Computed values

Ta2FeCoPt4 (Cmmm) | rMS-RPBEl | net magnetic moment μ 0.5 μB/atom
CeCuGe (P6_3/mmc), ε_biax = +1.6% in the (0001) plane, all other strains zero | HSE06 | net magnetic moment μ 0.3 μB/atom; vs experiment: unstrained CeCuGe (P63/mmc): saturation moment per atom = 0.4 μB (powder, 4.2 K, magnetization to 35 T extrapolated to zero field)
Sc2CrMn2Fe (C2/m) | rVV10 (remark: doubtful) | net magnetic moment μ 0.5 μB/atom
MnAg8 (I4/mmm) | HSE06 (remark: not the ground state) | net magnetic moment μ 0.5 μB/atom
Co2FeSi (Fm-3m) | OFR2 | net magnetic moment μ 1.4 μB/atom; vs experiment: saturation moment per atom = 1.5 μB (L2_1, ordered bulk samples)
Ag2CrO2 (P-3m1) | r2SCAN+SOC | net magnetic moment μ 0.6 μB/atom
beta-cobalt pyrophosphate | HSE06 | net magnetic moment μ 0.5 μB/atom
Sr2CaRuO6 (I4/m) | r2SCAN | net magnetic moment μ 0.2 μB/atom
V2Pd5Pt (I4/mmm) | WC (remark: not the ground state) | net magnetic moment μ 0.3 μB/atom
SnVS4 (R3m) | rVV10 | net magnetic moment μ 0.2 μB/atom
Ba2CoSbO6 (Fm-3m) | SCAN (remark: not the ground state) | net magnetic moment μ 0.4 μB/atom
Co2RuSi2 (I4/mmm), +2% biaxial strain in the (001) plane, other dimensions held | LDA | net magnetic moment μ 0.1 μB/atom
W2Cr3Fe (Amm2), in the unit cell of W2Cr3Mo | MS1 | net magnetic moment μ 0.4 μB/atom
ScTi5W2Zn4 (I4/mmm) | AM05 | net magnetic moment μ 0.0 μB/atom
BaMnNiSb2 (F222) | HSE06 (remark: doubtful: it relaxed to a cell whose proportions differ from the given one's by over 8%) | net magnetic moment μ 1.0 μB/atom
K2FeGeTe4 (I-42m), -0.5% strain applied along the [001] axis | r2SCAN | net magnetic moment μ 0.5 μB/atom